VNb4N5 (P-6m2)
functional: PBEsol
second-order elastic constant C33: 818.4 GPa
second-order elastic constant C44: 231.4 GPa
νH: 0.225
speed of sound (longitudinal, polycrystalline): 8.943 km s⁻¹
vt (polycrystal): 5.325 km s⁻¹
Debye temperature from elastic constants: 808.4 K

AgCuAl2 intermetallic (I-4m2)
functional: PET-OMat-S (machine-learned potential)
wavenumber of the lowest-lying optical phonon at the Brillouin zone centre (negative if imaginary): 105.8 cm-1

sodium lithium strontium sulfide NaLi3Sr2S4 (Cm)
functional: LDA
E_f: -1.86 eV atom⁻¹

hafnium zirconium nickel sulfide HfZrNiS4 (Cm), -1% isotropic strain within the (001) plane
functional: PBEsol
ΔE vs. the undeformed cell: 2.140 meV atom⁻¹
direction-averaged in-plane stress σip (positive for tension): -1.878 GPa

CuAuCdGeTe4 (I-4)
functional: PET-OMAD-S (machine-learned potential)
volume per atom: 29.5 Å³ per atom

VPtS3Te (P3m1)
functional: rVV10
remark: without LO-TO splitting
ω_max(Γ): 321 cm-1

In5N4As (Imm2)
functional: r²SCAN
mass per unit volume: 6.656 g/cm3
average nearest-neighbor distance: 2.213 angstrom
lattice parameter a: 3.648 angstrom
lattice parameter b: 18.58 angstrom
c: 5.189 angstrom
average distance from the In site to its first coordination shell: 2.189 angstrom

titanium iridium germanide TiIrGe (F-43m)
functional: vdW-DF3-opt2
electronic DOS in a window of about ±0.2 eV centered on the Fermi energy: 1.524 states/eV per atom
average band velocity magnitude at EF: 2.200 10⁵ m/s

Sn5PbC4Ge2 (P1)
functional: LDA
electronic DOS in a window of about ±0.4 eV centered on the Fermi energy: 0.073 states/eV per atom
ΔH_mix relative to Pb3C2Ge (Imm2) and Sn3C2Ge (Imm2): 2.847 meV atom⁻¹

In3AlSb3As (Cm), -0.5% uniaxial strain parallel to [100]
functional: r²SCAN
ΔE vs. the undeformed cell: 0.171 meV atom⁻¹
axial stress under uniaxial loading (tensile positive): -0.349 GPa

Mg2As2O7 (magnesium pyroarsenate) (C2/m), 15 GPa
functional: PET-OMat-S (machine-learned potential)
remark: without LO-TO splitting
ω_max(Γ): 1047 cm-1
lab value: Mg2As2O7 (C2/m) at ambient pressure: highest zone-centre phonon 1006 cm⁻¹ (powder, highest infrared absorption maximum)

barium magnesium telluride BaMgTe2 (Cmcm)
functional: LDA
volume per atom: 34.9 Å³ per atom